[PBEsol] L10 PdFe (P4/mmm) (remark: not the ground state): density of states within about 0.4 eV of the Fermi level = 1.268 states/eV per atom, largest spin moment on one atom = 2.875 μB, magnetocrystalline anisotropy (positive for an easy axis) = 0.028 meV/atom, magnetocrystalline anisotropy per volume (positive for an easy axis) = 0.347 MJ/m³, orbital moment of the most magnetic element = 0.111 μB; vs observed: ordered moment = 3.01 μB (for Fe, extrapolated from room temperature to 0 K, by neutron diffraction), magnetic anisotropy constant = 1.8 MJ/m³